[r²SCAN] Co-Pd compound Co4Pd3 (C2/m): calculated band gap = 0.0 eV
[vdW-DF] WMoSe2Te2 (P-6m2), V_{Se}[0] center, -0.75% biaxial epitaxial strain on (0001) (ordered-phase indexing), 24-atom simulation cell, elemental phases as reference (remark: doubtful: it includes the strain energy of another functional's geometry): defect formation energy = 2.6 eV
[GGA-PBE] Li8Se3S (Pm-3m): longitudinal speed of sound in a polycrystal = 5.299 km/s, transverse speed of sound in a polycrystal = 3.285 km/s, elastic Debye temperature = 416.4 K
[EAM (force field)] Co-Ni-Al compound CoNiAl2 (Pmc2_1), (010) slab, 4.9 Å thick: surface energy = 2.3 J/m2
[GGA-PBEsol] ZrRuSi2 (zirconium ruthenium silicide) (Pmc2_1), (010) slab, 7.1 Å thick: mean distance to the nearest neighbour = 2.476 Å, distance between the film's outermost nuclei = 5.994 Å, shortest distance between two atoms = 2.419 Å
[r²SCAN] Pb2HfTiO6 (lead hafnium titanium oxide) (Amm2), Nb_{Hf} center, substitution level 1/4: calculated widest gap near the Fermi level = 2.712 eV, calculated gap between filled and empty levels = 0.000 eV
[r2SCAN+D3(BJ)] SnSSe (Cm): volume = 25 Å³/atom
[PBE+D3(BJ)] PbO (Pmn21), sheet, 3 layers (remark: doubtful: the k-points may have missed a band edge, or a crossing of bands): calculated smallest direct gap = 2.093 eV; vs observed: bulk PbO (P4/nmm): smallest direct gap 2.84 eV (300 K, optical absorption)
[HSE06@PBE] body-centered tetragonal ZnO, (100) slab, 5.5 Å thick (remark: doubtful: differences from other cells or methods may come from unequal k-meshes, smearings or other settings): calculated smallest direct gap = 3.243 eV; vs observed: bulk ZnO (P63mc): band gap 3.2 eV (bulk)
[PET-MAD-S 1.6+D3(BJ) (machine-learned potential)] rhombohedral ZnIn2S4: volume = 23 Å³/atom; vs observed: volume 22.65 Å³/atom (diffraction)
[GGA-PBEsol] InSb-I, (110) slab, 9.2 Å thick: mean distance to the nearest neighbour = 2.811 Å, distance between the film's outermost nuclei = 7.554 Å, shortest distance between two atoms = 2.799 Å
[LDA] Ga2Al2N3P (Pmm2): density of states within about 0.4 eV of the Fermi level = 0.047 states/eV per atom
[GGA-PBE] Bi3Sb (bismuth antimonide) (Cm), (010) slab, 9.1 Å thick: surface energy = 0.3 J/m2
[PET-OMAD-S (machine-learned potential)] V5B2Si (Fmmm), Hf_{V} center (3-fold site), substitution level 1/20: substitution energy = 0.9 eV
[GGA-PBEsol] TiTaSi4 (titanium tantalum silicide) (Amm2), V_{Si}[0] center (site 2 of 4), 30-atom simulation cell: density of states within about 0.4 eV of the Fermi level = 0.317 states/eV per atom
[PBE+D3(BJ)] NbWS2Se2 (P3m1), In_{Nb} center, substitution level 1/4: density of states within about 0.4 eV of the Fermi level = 0.284 states/eV per atom
[r2SCAN+D3(BJ)-ATM] In4S5Se (C2), S_{Se}[0] center, 40-atom simulation cell: calculated widest gap near the Fermi level = 0.835 eV, calculated gap between filled and empty levels = 0.835 eV
[LDA] beta-Si3N4, (0001) slab, 7.3 Å thick: ionization energy = 6.2 eV
[LAK] Sn3Ge5 (tin germanide) (Pm), Sb_{Sn} center (site 6 of 6), 16.7% Sb doping: density of states within about 0.4 eV of the Fermi level = 0.246 states/eV per atom
[GGA-PBE] YOCl (P4/nmm), (101) slab, 9.9 Å thick: ionization energy = 6.4 eV
[GGA-PBE] SnSi5Ge3C3 (Pm) (remark: doubtful: it includes the strain energy of another functional's geometry): energy of formation = 0.3 eV/atom
[GGA-PBEsol] InAlSb2 (P-4m2), Pb substituting for Al, under +1% of biaxial strain in the (001) plane, 25% Pb: calculated gap between filled and empty levels = 0.000 eV
[GGA-PBEsol] NbTi3Si4 (Pmmm), neutral Si-on-Ti antisite (site 1 of 3), 32-atom cell: density of states within about 0.4 eV of the Fermi level = 0.572 states/eV per atom
[SCAN] TaVN (P4/nmm): density of states within about 0.4 eV of the Fermi level = 0.460 states/eV per atom